First-principles data

V2MoRu [Fm-3m], at 1.5 GPa by r2SCAN meta-GGA (remark: doubtful) → mean carrier speed at the Fermi energy 3.079 10⁵ m/s
ZnGeN2 [R-3m] by DFT (PBE) → m_h* (harmonic average over directions) 0.628 mₑ
Ba3Cd2As4 [C2/m], under uniaxial strain of -2.4% in the [010] direction by DFT (PBE) → d_max from Cd to its first coordination shell 2.874 angstrom, mean transverse normal strain 0.722 %
PF4I [P4/nmm] by PBE+D3(BJ) → E_form -1.86 eV/atom
CoNi2Cu [P2/m], -3.6% biaxial strain in the (010) plane by DFT (PBEsol) → net spin moment 0.69 Bohr magnetons per atom
ordered HgS0.5Se0.5 [P-4m2], (001) plane strained biaxially by -0.5% by MACE-MPA-0 (machine-learned potential) → lowest optical phonon frequency at Γ (imaginary shown as negative) 16.14 cm-1
WP2 [C2/m] by DFT (PBE) → density of states N(E) averaged over approximately E_F ± 0.2 eV 0.303 states/eV per atom
Y3ScGa2N6 [Pmmm], at the lattice parameters of Y3ScIn2N6 by DFT-LDA → calculated band-gap energy 0.00 eV
LuAlO3 [P63/mmc] by PBE+D3(BJ) → m_e* 0.37 mₑ
TaV3O8 [Amm2] by HSEsol → net spin moment 0.33 Bohr magnetons per atom
HfSiO4 [I41md], at 5 GPa by r2SCAN meta-GGA → calculated band-gap energy 3.98 eV [measured: HfSiO4 (amorphous) at ambient pressure: band gap = 6.0 eV]
zinc-blende InP [F-43m], +2% uniaxial strain along [111] by HSE06 hybrid DFT → calculated smallest direct gap 1.145 eV [measured: unstrained InP (cubic (-43m), F-43m): band gap = 1.35 eV]
ordered Ba0.5Sr0.5Mg2Sb2 [P-3m1] by GLLB-SC → m_e* 0.39 mₑ
Al7As4Sb3 [R3m] by DFT (PBE) → calculated band-gap energy 0.50 eV [measured: Al7As4Sb3 (alloy, F-43m): band gap = 1.64 eV (film, photocurrent spectrum)]
LaScSi [I4/mmm] by PET-OMAD-S (machine-learned potential) → mean atomic volume 24.3 Å³ per atom
Li6NBi [P-6m2], at the lattice parameters of Li6NSb by RPBE → density of states N(E) averaged over approximately E_F ± 0.2 eV 0.041 states/eV per atom
ZnSnO2, two-dimensional (2D) nanosheet by DFT (PBE) → calculated band-gap energy 2.03 eV
ordered GaAs0.8Sb0.2 [R3m], under uniaxial strain of -2.4% in the [0001] direction by PET-OMat-S (machine-learned potential) → mean atomic volume 24.7 Å³ per atom
AuAlNI [R3m] by PET-MAD-S 1.6 (machine-learned potential) (remark: doubtful: it includes the strain energy of another functional's geometry) → E_form -0.24 eV/atom
LiZnAlF6 [P312] by PET-MAD-S 1.6 (machine-learned potential) → bulk elastic modulus 98 GPa
ordered HfGe0.5Si0.5O4 [I-4m2] by DFT (PBEsol) → m_e* 0.54 mₑ
CdZnCl4, sheet, +3.6% biaxial strain in its plane by DFT-LDA (remark: without LO-TO splitting) → maximum zone-center phonon frequency (no LO-TO splitting) 246 cm-1
Ag3PS4 [I-42m] by r2SCAN meta-GGA (remark: doubtful) → m_h* (harmonic average over directions) 0.752 mₑ
AlBN2 [P-6m2], at 2 GPa by LDA (VWN) → m_e* 0.67 mₑ
famatinite-type Cu3AsSe4, ε = +1.5% along [001], all other strain components zero by r2SCAN meta-GGA → density of states N(E) averaged over approximately E_F ± 0.2 eV 0.303 states/eV per atom
InGaAlAs3 [P3m1] by DFT (PBE) → E_form -0.34 eV/atom
MnFe6Co [P4/mmm] by PET-OMat-S (machine-learned potential) → G_H 84.66 GPa, isotropic Young's modulus in the Voigt–Reuss–Hill (VRH) scheme 216.7 GPa, elastic constant C11 244.0 GPa, elastic constant C12 124.7 GPa, elastic constant C13 123.9 GPa, elastic constant C33 240.5 GPa
In2Ga2Se3Te [P3m1] by PET-OMat-S+D3(BJ) (machine-learned potential) → mean atomic volume 28.2 Å³ per atom
HfNI, two-dimensional (2D) nanosheet by DFT (PBE) → calculated smallest direct gap 2.137 eV
ordered Sc0.8Al0.2N [R-3m], under uniaxial strain of +1.2% in the [0001] direction by DFT (PBEsol) → mean transverse normal strain -0.203 %
ordered Sc0.875In0.125N [C2/m] by r2SCAN meta-GGA → m_h* (harmonic average over directions) 0.472 mₑ
V3Ge [P6_3/mmc] by r2SCAN meta-GGA → E_form -0.25 eV/atom [measured: V3Ge (cubic, Pm-3n): formation enthalpy = -141.2 kJ/mol (298 K)]